Computed values

Al2GeSe (space group I-42d), -0.8% biaxial strain in the (001) plane by SevenNet-0 (machine-learned potential) → mean atomic volume 24 Å3/atom
Zr4PSe5 (space group C2/m), (001)-plane biaxial strain: +2.4% by PET-OMat-S (machine-learned potential) → mean atomic volume 24 Å3/atom
Hg7Se6Te (space group R3m) by MACE-MPA-0+D3(BJ) (machine-learned potential) → mean atomic volume 31 Å3/atom
SnGe3 (space group P-4m2) by GGA-PBEsol → mean atomic volume 26 Å3/atom
Cd3HgS2Se2 (space group R3m), (11-20)-plane biaxial strain: -0.8% by PET-OMat-S (machine-learned potential) → mean atomic volume 28 Å3/atom
TaMo (space group Fd-3m) by EAM (force field) → mean atomic volume 17 Å3/atom
Y6AgIn5 (space group Cmmm) by PET-MAD-S 1.6 (machine-learned potential) → mean atomic volume 26 Å3/atom
NaInMoF6 (space group P312) by r²SCAN (remark: doubtful: the cell isn't fully relaxed) → mean atomic volume 17 Å3/atom
Ni2Ge (space group P-62m) by r²SCAN → mean atomic volume 12 Å3/atom
TiWRu2Si4 (space group P2/m) by r²SCAN → mean atomic volume 14 Å3/atom
AsOF (space group Cc), (100)-plane biaxial strain: +2% by rVV10 → mean atomic volume 17 Å3/atom
β-Zn2V2O7 (space group C2/m), -4.5% biaxial strain in the (001) plane by PET-OMat-S (machine-learned potential) → mean atomic volume 12 Å3/atom; vs lab value: unstrained Zn2V2O7 (C2/m): volume = 12.71 Å³/atom (diffraction)
WRuCo (space group P63/mmc) by GGA-PBEsol → mean atomic volume 13 Å3/atom
SrCaMgPAs (space group Cmc21), (100)-plane biaxial strain: +2.4% by HSE → mean atomic volume 27 Å3/atom
Y5FeAg4 (space group P4/mmm) by MACE-MPA-0 (machine-learned potential) → mean atomic volume 24 Å3/atom
SrSn2Se3 (space group Immm), +2.4% uniaxial strain along [010] by GGA-PBEsol → mean atomic volume 28 Å3/atom
Fe6IrAl (space group R-3m) by HSE12 → mean atomic volume 13 Å3/atom
cupric sulfide (CuS) (space group P63mc) by r²SCAN → mean atomic volume 17 Å3/atom; vs lab value: CuS (P63/mmc): volume = 16.82 Å³/atom (55 K, diffraction)
RbLaSe2 (space group R-3m) by WC → mean atomic volume 33 Å3/atom; vs lab value: volume = 33.60 Å³/atom (153 K, diffraction)
AlMo (space group R-3m) by HSE → mean atomic volume 15 Å3/atom
HfNb2N (space group P4/nmm) by r2SCAN-L → mean atomic volume 15 Å3/atom
PdPtNi4B2 (space group Amm2), (001)-plane biaxial strain: +0.8% by GGA-PBEsol → mean atomic volume 10 Å3/atom
ZrTaV6 (space group Amm2) by MACE-MPA-0 (machine-learned potential) → mean atomic volume 15 Å3/atom
SrAuO2 (space group C2/m), [010] axis strained uniaxially by -1.5% by MS-B86bl → mean atomic volume 16 Å3/atom